First-principles data

formula; symmetry; system; theory; volume per atom [Å3/atom]; experimental value
1T-palladium ditelluride; -; -; sX-LDA; 23.1; volume 23.90 Å³/atom (113 K, diffraction)
Sr4OSe3; R-3m; -; r²SCAN+D3(BJ); 26.5; -
cesium monoxide; Fm-3m; -; r2SCAN; 31.2; Cs2O (R-3m): volume 33.10 Å³/atom (diffraction)
Al3P2As; I-4m2; +1.5% biaxial strain in the (001) plane; GFN1-xTB (tight binding); 21.7; -